Task: estimate the PBE0 result for C2H6Se6 [P21/c, #14] (-1.5% [010] uniaxial strain, lateral dimensions fixed).
Answer: calculated E_g 1.99 eV

Task: estimate the GLLB-SC result for B3 BeTe (uniaxially strained by +2.4% along [110]).
Answer: electron effective mass m* 0.37 m0

Task: estimate the HISS result for Cd2MnN4P [Fmm2, #42].
Answer: maximum spin magnetic moment on a single atom 3.643 μ_B

Task: estimate the DFT-r2SCAN result for YSc2Al2N5 [C2/m].
Answer: minimum first-shell distance around Sc 2.178 Å and longest Sc bond length in the first coordination shell 2.324 Å

Q: What does HSE12 give for Fe6IrSi [R-3m, #166] (same cell size and shape as Fe6IrGa)?
A: The average DOS within approximately ±0.2 eV of the Fermi level is 0.171 states/eV per atom, the near-E_F spin polarization is 30.21 % and the maximum spin magnetic moment on a single atom is 3.429 μ_B.

Task: estimate the PBEsol0 result for Bi2CaS4 [I422, #97].
Answer: calculated smallest direct gap 2.002 eV

Task: estimate the DFT (LDA) result for In2Nb3Zn [P4/mmm, #123].
Answer: enthalpy of formation -0.04 eV/atom

Task: estimate the BEEF-vdW result for GaLi3 [Fm-3m, #225].
Answer: enthalpy of formation -0.23 eV/atom

Task: estimate the DFT-r2SCAN result for InNScTi2 [P4/mmm, #123].
Answer: volumetric mass density 5.716 g/cm³, average nearest-neighbor distance 2.297 Å, lattice parameter a 4.196 Å, c lattice constant 4.447 Å and mean distance between the titanium site and the 2 closest atoms 2.098 Å

Task: estimate the DFT-PBEsol result for CsIO6Pd [P312, #149].
Answer: Hill-averaged shear modulus G_H 23.28 GPa, isotropic Young's modulus in the Voigt–Reuss–Hill (VRH) scheme 61.08 GPa, stiffness matrix element C11 139.6 GPa, stiffness matrix element C12 67.21 GPa and stiffness matrix element C13 20.32 GPa

Task: estimate the DFT-r2SCAN result for Ge [P43212].
Answer: mean atomic volume 20.9 Å^3/atom
As measured, it has a volume of 20.45 Å³/atom (diffraction).

Q: What does DFT-HSE06 give for B4Nb3 [Immm, #71] (ε_biax = +2% in the (100) plane)?
A: The calculated E_g is 0.00 eV.
Experiment gives unstrained B4Nb3 (Immm) a band gap of 0 eV (metallic, no gap).

Q: What does DFT-r2SCAN give for MgY3Rh3Zn2 [Amm2]?
A: The lattice parameter a is 3.911 Å, the b is 12.45 Å, the c lattice constant is 7.150 Å, the volumetric mass density is 6.968 g/cm³ and the average nearest-neighbor distance is 2.721 Å.

Task: estimate the DFT-HSE06 result for GeNiRu2Si2 [P4/mmm, #123].
Answer: calculated E_g 0.00 eV

Q: What does DFT-HSE06 give for Hf2Pd12ScTi [I4/mmm, #139] (uniaxially strained by -1.5% along [100])?
A: The average DOS within approximately ±0.4 eV of the Fermi level is 0.088 states/eV per atom.

Task: estimate the MACE-MPA-0 (machine-learned potential) result for AgIrNi4 [P3m1, #156].
Answer: K_0 196 GPa

Task: estimate the DFT-r2SCAN result for MgZn6S6Se [R3m].
Answer: directional harmonic mean hole mass ⟨1/m_h*⟩⁻¹ 0.470 m0

Task: estimate the DFT-r2SCAN result for Ag3InAl2Se6 [I-4] (at 4 GPa).
Answer: relative volume variation -6.002 %

Task: estimate the DFT-PBEsol result for EuNiSn3 [I4mm] (+0.8% biaxial strain in the (001) plane).
Answer: total magnetic moment per atom 1.38 μB per atom

Q: What does DFT-PBEsol give for CeGa [Cmcm, #63] (ε_biax = -1% in the (001) plane)?
A: The average Fermi velocity is 0.700 10⁵ m/s, the near-E_F spin polarization is 72.16 %, the maximum spin magnetic moment on a single atom is 0.583 μ_B, the total energy per atom referenced to zero strain is 1.675 meV per atom and the average in-plane normal stress (+ tensile, − compressive) is -1.210 GPa.

Task: estimate the GLLB-SC result for Al3Ga5Se5Te3 [P3m1, #156] (at 2 gigapascals).
Answer: electron effective mass m* 0.45 m0

Q: What does PET-OMAD-S (machine-learned potential) give for Mg2Hg2Zn3CdS8 [Pm]?
A: The mean atomic volume is 22.1 Å^3/atom.

Task: estimate the DFT-r2SCAN result for CaS2Sn [P4/mmm, #123] (remark: without LO-TO splitting).
Answer: top zone-centre optical mode 229 cm⁻¹

Task: estimate the SevenNet-0 (machine-learned potential) result for Ba2Ni4Zn3Ga [P-4m2].
Answer: mean atomic volume 19.3 Å^3/atom

Q: What does DFT-PBEsol give for Cu3AsTe4 [Pmn21] (+1.5% biaxial strain in the (001) plane)?
A: The mean atomic volume is 26.3 Å^3/atom.

Q: What does rVV10 give for C28H22O2S4 [P21/c, #14]?
A: The minimum optical phonon frequency ω_min at the Γ point (imaginary modes negative) is 18.04 cm⁻¹.

Task: estimate the DFT-PBEsol result for CdO4Te [Pmn21, #31] (remark: without LO-TO splitting).
Answer: top zone-centre optical mode 803 cm⁻¹

Q: What does DFT-r2SCAN give for ZrTiW2C3 [Cm]?
A: The calculated E_g is 0.00 eV.

Task: estimate the DFT-HSE06 result for BeCN2 [I-42d].
Answer: electron effective mass m* 0.85 m0

Task: estimate the r²SCAN+D3(BJ) result for beta-InSe [P63/mmc].
Answer: minimum optical phonon frequency ω_min at the Γ point (imaginary modes negative) 16.83 cm⁻¹

Q: What does DFT-HSE06 give for Pb3Se4Sn [C2/m, #12] (at 2 gigapascals)?
A: The mean atomic volume is 27.8 Å^3/atom.

Task: estimate the PET-OMat-S (machine-learned potential) result for BN2Sc [C2/m, #12] (uniaxially strained by +2% along [100]).
Answer: total energy per atom referenced to zero strain 3.876 meV per atom and stress along the uniaxial loading direction (positive for tension) 6.551 GPa